Calculated properties

Task: estimate the vdW-DF-cx result for BaSrPdAg in Amm2.
Answer: V/N 29.9 Å³/atom

Q: What does DFT-PBEsol give for Bi$_2$ClInTe$_4$ in C2/m, no. 12?
A: The V/N is 31.9 Å³/atom.

In experiments on OTa (Fm-3m), the volume is 10.50 Å³/atom (diffraction).
Q: What does optPBE-vdW give for OTa in P4/nmm, no. 129?
A: The V/N is 11.8 Å³/atom.

Q: What does DFT (r2SCAN) give for CdMg$_2$Se$_2$Te$_2$Zn in Pmm2, no. 25?
A: The V/N is 29.2 Å³/atom.

Experimentally, Al3MgSr2 (P63/mmc) has a volume of 29.69 Å³/atom (293 K, diffraction).
Q: What does hybrid DFT (HSE06) give for Al$_3$MgSr$_2$ in Cm, no. 8?
A: The V/N is 26.9 Å³/atom.

Q: What does DFT-PBEsol give for LiYS2 in I41/amd?
A: The V/N is 19.8 Å³/atom.

Q: What does rev-vdW-DF2 give for Cd$_2$SSe in Cm, no. 8?
A: The V/N is 27.9 Å³/atom.

Q: What does hybrid DFT (HSE06) give for AsIn$_3$PSb in C222$_1$, no. 20?
A: The V/N is 29.5 Å³/atom.